Computed values

Compound & Symmetry & System & Method & Remark & Highest-frequency Γ mode without LO–TO splitting [cm^-1] & lab value \\
\hline
tetragonal H & I4/mmm, no. 139 & at 2 GPa & r2SCAN+D3(BJ) & without LO-TO splitting & 4408 & H2 (P63/mmc) at ambient pressure: highest zone-centre phonon 4150 cm⁻¹ (coherent Raman spectroscopy of the Q1(0) vibron) \\
zincblende BP & F$\bar{4}$3m, no. 216 & +3% shear strain between [001] and [110] & PBEsol & without LO-TO splitting & 825 & unstrained BP (zinc blende, F-43m): highest zone-centre phonon 794 cm⁻¹ (300 K, Raman scattering) \\
1T-PtS$_{2}$ & P$\bar{3}$m1, no. 164 & +3% biaxial strain in the (10-10) plane, other dimensions held & LDA & without LO-TO splitting & 322 & PtS2 (P-3m1): highest zone-centre phonon 343 cm⁻¹ (film, Raman) \\
chalcopyrite ZnSiAs2 & I-42d & at 0.5 GPa & r2SCAN & without LO-TO splitting & 399 & - \\
monoclinic ordered Cd$_{0.25}$Zn$_{0.75}$Se & Pm, no. 6 & - & r2SCAN & without LO-TO splitting & 224 & - \\
monoclinic GaAlSSe$_{2}$ & Cc, no. 9 & -4.5% biaxial strain in the (001) plane & PET-MAD-S 1.6 (machine-learned potential) & without LO-TO splitting & 502 & - \\
orthorhombic Sc$_{2}$Se$_{2}$Te & Immm, no. 71 & - & HSE06 & without LO-TO splitting & 262 & - \\
trigonal TiSi$_{2}$Se$_{6}$ & P$\bar{3}$1m, no. 162 & - & HISS & without LO-TO splitting & 374 & - \\
tetragonal NiCuTe & P4/nmm, no. 129 & - & PBEsol & without LO-TO splitting & 208 & - \\
AuAs & P21/m & - & PET-OMat-S (machine-learned potential) & without LO-TO splitting & 157 & - \\
beta-MoB & - & +3.6% biaxial strain in the (100) plane, other dimensions held & HSE06 & without LO-TO splitting & 597 & - \\
BeZn2Te3 & P3m1 & at 1 GPa & LDA+U & without LO-TO splitting & 485 & - \\
orthorhombic ZrTaGa & Imma, no. 74 & - & PBEsol & without LO-TO splitting & 288 & - \\
trigonal ordered Sn$_{0.25}$Si$_{0.75}$ & P$\bar{3}$m1, no. 164 & at 4.5 GPa & r2SCAN & without LO-TO splitting & 502 & - \\
monoclinic ZrPt$_{2}$S$_{2}$Se$_{4}$ & Cm, no. 8 & - & r2SCAN+D3(BJ) & without LO-TO splitting & 356 & - \\
rhombohedral ZnAl$_{4}$Sb$_{4}$S & R3m, no. 160 & +1.12% shear strain between [0001] and [1-100] & PBEsol & without LO-TO splitting & 429 & - \\
trigonal PbCdSnS$_{3}$ & P3m1, no. 156 & -1.5% biaxial strain in the (0001) plane & PBEsol & without LO-TO splitting & 249 & - \\
Sr2ZrTiO6 & C2/m & +1.6% biaxial strain in the (001) plane, other dimensions held & r2SCAN+D3(BJ)-ATM & without LO-TO splitting & 792 & - \\
trigonal ordered In$_{0.5}$Al$_{0.5}$P & P3m1, no. 156 & +3% biaxial strain in the (0001) plane & PBEsol & without LO-TO splitting & 401 & - \\
monoclinic ordered Cd$_{0.5}$Hg$_{0.5}$Se & Cm, no. 8 & +1.5% biaxial strain in the (001) plane & r2SCAN & without LO-TO splitting & 177 & - \\
monoclinic Al$_{4}$Se$_{3}$Po$_{2}$ & C2/m, no. 12 & - & PET-MAD-S 1.6 (machine-learned potential) & without LO-TO splitting & 314 & - \\
Ti4Fe & I4/m & at 6 GPa & MACE-MPA-0 (machine-learned potential) & without LO-TO splitting & 250 & - \\
AlB2-type ZrB$_{2}$ & - & -1% biaxial strain in the (10-10) plane & PBEsol & without LO-TO splitting & 815 & - \\
WMoS3Se & P3m1 & +2.4% uniaxial strain along [0001] & rev-vdW-DF2 & without LO-TO splitting & 453 & - \\